{"formula": "Pt₃Sn₇", "sg": "Im-3m", "xc": "DFT-PBEsol", "density of states within about 0.4 eV of the Fermi level [states/eV per atom]": 0.432}
{"formula": "Mn4ZnO8", "sg": "C2/m", "xc": "DFT-PBE", "remark": "doubtful", "density of states within about 0.4 eV of the Fermi level [states/eV per atom]": 0.343, "spin polarisation near the Fermi level [%]": 48.65}
{"formula": "CNTaTi", "sg": "Cm", "xc": "DFT-PBE", "density of states within about 0.4 eV of the Fermi level [states/eV per atom]": 0.335}
{"formula": "Mo₃Se₄Te₄Ti", "sg": "P3m1", "case": "+2% biaxial strain in the (0001) plane, other dimensions held", "xc": "PBE+rVV10L", "density of states within about 0.4 eV of the Fermi level [states/eV per atom]": 0.332}
{"formula": "AgNNi₃", "sg": "P4/mmm", "case": "on the lattice of Mn3AgN", "xc": "rVV10", "density of states within about 0.4 eV of the Fermi level [states/eV per atom]": 1.000}
{"formula": "Y10Ge3Si3", "sg": "P-62m", "xc": "DFT-r2SCAN", "density of states within about 0.4 eV of the Fermi level [states/eV per atom]": 0.531}
{"formula": "ZrSi", "sg": "Pm-3m", "xc": "DFT (LDA)", "density of states within about 0.4 eV of the Fermi level [states/eV per atom]": 1.228}
{"formula": "NbSi7C4Ge4", "sg": "P3m1", "xc": "DFT-PBE", "density of states within about 0.4 eV of the Fermi level [states/eV per atom]": 0.292}
{"formula": "Al₈LuRe₄", "sg": "I4/mmm", "case": "at 4 GPa", "xc": "DFT-PBEsol", "density of states within about 0.4 eV of the Fermi level [states/eV per atom]": 0.362}
{"formula": "MoN₇W₆", "sg": "P-6m2", "case": "+3% biaxial strain in the (11-20) plane", "xc": "DFT-PBE", "density of states within about 0.4 eV of the Fermi level [states/eV per atom]": 0.546}
{"formula": "MoO₅V", "sg": "P4/n", "xc": "rev-vdW-DF2", "density of states within about 0.4 eV of the Fermi level [states/eV per atom]": 0.223, "spin polarisation near the Fermi level [%]": 25.16, "largest spin moment on one atom [μB]": 0.606, "experiment": "ordered moment 0.41 μB (for V, 2 K, neutron powder diffraction)"}
{"formula": "rock-salt CdSe", "case": "started as Pmmn", "xc": "r2SCAN+D3(BJ)", "remark": "doubtful", "density of states within about 0.4 eV of the Fermi level [states/eV per atom]": 0.088}
{"formula": "Pt₂RuSi₈Ti", "sg": "P2/m", "case": "at 4 GPa", "xc": "rSCAN", "density of states within about 0.4 eV of the Fermi level [states/eV per atom]": 0.333}
{"formula": "N₆Sc₅Zr", "sg": "C2/m", "xc": "DFT-PBEsol", "density of states within about 0.4 eV of the Fermi level [states/eV per atom]": 0.126}
{"formula": "ordered Ta₀.₂₅Nb₀.₇₅S₂", "sg": "P2/m", "xc": "DFT-r2SCAN", "density of states within about 0.4 eV of the Fermi level [states/eV per atom]": 0.533}
{"formula": "CoCu", "sg": "Fd-3m", "xc": "DFT-PBEsol", "density of states within about 0.4 eV of the Fermi level [states/eV per atom]": 0.920, "spin polarisation near the Fermi level [%]": -63.19, "largest spin moment on one atom [μB]": 1.635}
{"formula": "AlB₅P₆", "sg": "Amm2", "case": "at 3 GPa", "xc": "DFT (LDA)", "density of states within about 0.4 eV of the Fermi level [states/eV per atom]": 0.096}
{"formula": "NbSe₄Ti", "sg": "Pmn2₁", "xc": "LAK", "remark": "doubtful", "density of states within about 0.4 eV of the Fermi level [states/eV per atom]": 0.493}
{"formula": "ordered Hf₀.₅Zr₀.₅ReSi", "sg": "Amm2", "case": "-2.25% uniaxial strain along [100], other dimensions held", "xc": "DFT-PBE", "density of states within about 0.4 eV of the Fermi level [states/eV per atom]": 0.248, "energy relative to the unstrained cell [meV/atom]": 8.636, "uniaxial stress, positive in tension [GPa]": -7.780}
{"formula": "Co₆Ge₄Si₂Ti", "sg": "P-6m2", "xc": "AM05", "density of states within about 0.4 eV of the Fermi level [states/eV per atom]": 0.756}
{"formula": "ordered PtS₀.₅Se₁.₅", "sg": "P3m1", "xc": "PBE+D3(BJ)", "density of states within about 0.4 eV of the Fermi level [states/eV per atom]": 0.226, "energy relative to the P-3m1 order with 25% unlike pairs [meV/atom]": -1.645}
{"formula": "Ti4Co7Ge6", "sg": "Im-3m", "xc": "DFT-PBEsol", "density of states within about 0.4 eV of the Fermi level [states/eV per atom]": 0.634}
{"formula": "spinel Co₃S₄", "xc": "DFT-r2SCAN", "density of states within about 0.4 eV of the Fermi level [states/eV per atom]": 0.651}
{"formula": "Pt₄Se₁₀Zr", "sg": "P-3m1", "xc": "DFT (LDA)", "density of states within about 0.4 eV of the Fermi level [states/eV per atom]": 0.239}
{"formula": "Ti5Al3N8", "sg": "C2/m", "xc": "DFT-PBEsol", "density of states within about 0.4 eV of the Fermi level [states/eV per atom]": 0.321}
{"formula": "C₅HfNNb₃Ti₂", "sg": "Cm", "case": "+2.25% shear strain between [001] and [010]", "xc": "DFT-PBE", "density of states within about 0.4 eV of the Fermi level [states/eV per atom]": 0.298, "energy relative to the unstrained cell [meV/atom]": 3.787, "shear stress [GPa]": 4.917}
{"formula": "ZrMo5N6", "sg": "C2/m", "case": "+3% biaxial strain in the (010) plane", "xc": "DFT (LDA)", "density of states within about 0.4 eV of the Fermi level [states/eV per atom]": 0.437}
{"formula": "spinel MgO₄Ti₂", "xc": "SCAN", "density of states within about 0.4 eV of the Fermi level [states/eV per atom]": 0.577}
{"formula": "CaCdPt5Zn5", "sg": "P3m1", "case": "on the lattice of CaCdNi5Zn5", "xc": "DFT-PBEsol", "density of states within about 0.4 eV of the Fermi level [states/eV per atom]": 0.376}
{"formula": "N₃NbTaZr", "sg": "Amm2", "case": "-0.75% uniaxial strain along [100]", "xc": "DFT-PBEsol", "density of states within about 0.4 eV of the Fermi level [states/eV per atom]": 0.322, "energy relative to the unstrained cell [meV/atom]": 1.139, "uniaxial stress, positive in tension [GPa]": -4.031}
{"formula": "Cu₂HfIn₂O₈Sn", "sg": "Imm2", "xc": "WC", "density of states within about 0.4 eV of the Fermi level [states/eV per atom]": 0.308, "spin polarisation near the Fermi level [%]": -30.75, "largest spin moment on one atom [μB]": 0.142}
{"formula": "MoSi₈Ti₂V", "sg": "C222", "case": "+4.5% shear strain between [100] and [001]", "xc": "DFT-PBE", "density of states within about 0.4 eV of the Fermi level [states/eV per atom]": 0.380, "energy relative to the unstrained cell [meV/atom]": 10.86, "shear stress [GPa]": 5.611}